{"formula": "Sr3In2P4", "sg": "C2/c, No. 15", "xc": "r2SCAN+rVV10", "V/N [A^3/atom]": 26.9}
{"formula": "TaFe2B2", "sg": "P21/m, No. 11", "xc": "r²SCAN", "Drude plasma energy ħΩ_p [eV]": 2.76, "rms electron group velocity at EF [×10⁵ m/s]": 2.50, "electrical resistivity times electron MFP [×10⁻¹⁶ Ω m²]": 18.0, "ωp,min [eV]": 2.31, "maximum Drude plasma frequency [eV]": 3.24, "ρλ product along the best axis [×10⁻¹⁶ Ω m²]": 13.7}
{"formula": "BaMgBiI", "sg": "R-3m", "xc": "r2SCAN shifted to the HSE06 gap with spin–orbit coupling", "calculated offset of the absorption onset above the band gap [eV]": 0.31, "optical absorption edge at 10 μm⁻¹ (direct transitions only) [eV]": 2.17, "absorption coefficient at 589 nm from direct transitions [per μm]": 8.6, "limiting efficiency of a 0.5-micrometre-thick solar cell based on the direct absorption spectrum [%]": 24.3}
{"formula": "V8Al3", "sg": "C2/m", "xc": "r²SCAN", "V/N [A^3/atom]": 13.8}
{"formula": "Pd3Pt3Cu2", "sg": "Pmmm, No. 47", "xc": "r²SCAN", "bulk elastic modulus [GPa]": 211}
{"formula": "C18H10Cr2O6", "sg": "P21/c, No. 14", "xc": "r2SCAN+rVV10", "avg. Bader charge (Cr) [e]": 1.19, "avg. Bader charge (H) [e]": 0.12, "avg. Bader charge (C) [e]": 0.21, "avg. Bader charge (O) [e]": -1.23}
{"formula": "Ba2SrCu3O6", "sg": "P4/mmm, No. 123", "xc": "r2SCAN+U", "magnetic moment per atom [Bohr magnetons per atom]": 0.00}
{"formula": "PdSbTe", "sg": "P21/c, No. 14", "xc": "r2SCAN+rVV10", "density of states at the Fermi level [per eV per atom]": 0.47}
{"formula": "La3RuIn3Ge2", "sg": "P-62m, No. 189", "xc": "r²SCAN", "Im ε_inter at ħω = 3 eV": 20, "Im ε_inter at ħω = 5 eV": 7.0}
{"formula": "C16H30N2O4", "sg": "C2", "xc": "r2SCAN+rVV10", "E_above_hull [meV/atom]": 88, "cohesive energy per atom [eV/atom]": 4.44, "ρ [g/cc]": 1.23}
{"formula": "Pd8AgZn2", "sg": "C2/m, No. 12", "xc": "r²SCAN", "electron occupation of the 4d subshell per palladium atom": 9.4, "centre of gravity of the occupied Pd 4d states with respect to the Fermi energy [eV]": -2.40, "electron occupation of the 4d subshell per silver atom": 9.8, "centre of gravity of the occupied Ag 4d states with respect to the Fermi energy [eV]": -4.26, "electron occupation of the 3d subshell per zinc atom": 10, "centre of gravity of the occupied Zn 3d states with respect to the Fermi energy [eV]": -6.96}
{"formula": "C21H16Cl2O", "sg": "C2/c, No. 15", "xc": "r2SCAN+rVV10", "electron occupation of the 3p subshell per chlorine atom": 5.1, "DOS-weighted average of E − E_VBM over occupied Cl 3p states [eV]": -3.70}
{"formula": "Ca2ScAg2", "sg": "P4/mbm", "xc": "r²SCAN", "avg. Bader charge (Ca) [e]": 1.33, "avg. Bader charge (Sc) [e]": 0.72, "avg. Bader charge (Ag) [e]": -1.68}
{"formula": "thallium hexachloroplatinate", "sg": "Fm-3m, No. 225", "xc": "r2SCAN+rVV10", "VB1–VB2 splitting [eV]": 0.00}
{"formula": "LaPt4Sn12", "sg": "Im-3", "xc": "r²SCAN", "V/N [A^3/atom]": 24.9}
{"formula": "Y2In", "sg": "P-62m, No. 189", "xc": "r²SCAN", "V/N [A^3/atom]": 29.6, "measured": "Y2In (P63/mmc): volume 28.26 Å³/atom (diffraction)"}
{"formula": "Ag14AuBi", "sg": "Amm2, No. 38", "xc": "r²SCAN", "ΔHf [eV/atom]": 0.03}
{"formula": "K2CaYbBi2", "sg": "P-4m2", "xc": "r2SCAN+rVV10", "calculated direct gap Eg^dir [eV]": 0.18, "calculated band-gap energy (incl. SOC) [eV]": 0.00}
{"formula": "PtGe4", "sg": "P4/nbm, No. 125", "xc": "r²SCAN", "mean Bader basin volume V_Bader of Pt [Å^3]": 21.1, "mean Bader basin volume V_Bader of Ge [Å^3]": 17.1}
{"formula": "LuSbI6", "sg": "C2, No. 5", "xc": "r2SCAN with spin–orbit coupling", "valence-band spin splitting Δv [meV]": 120, "energy separation of the spin-split conduction bands [meV]": 110}
{"formula": "Nb3AsP6O24", "sg": "R3, No. 146", "xc": "r²SCAN", "ΔHf [eV/atom]": -2.44}
{"formula": "LaIrPtGa2", "sg": "P4/nmm, No. 129", "xc": "r²SCAN", "V/N [A^3/atom]": 19.2}
{"formula": "ScHf2Pd4Si4", "sg": "Immm", "xc": "r²SCAN", "mean Bader basin volume V_Bader of Sc [Å^3]": 12.0, "mean Bader basin volume V_Bader of Hf [Å^3]": 13.4, "mean Bader basin volume V_Bader of Pd [Å^3]": 18.4, "mean Bader basin volume V_Bader of Si [Å^3]": 16.1}
{"formula": "strontium cyanate", "sg": "R3c, No. 161", "xc": "r²SCAN", "strontium electric field gradient (Vzz) [×10²¹ V/m²]": -7.73, "strontium electric field gradient (EFG) asymmetry parameter": 0.55, "Sr NQCC (absolute value) [MHz]": 57.0, "Sr NQR frequency ν_NQR (highest line) [MHz]": 9.27}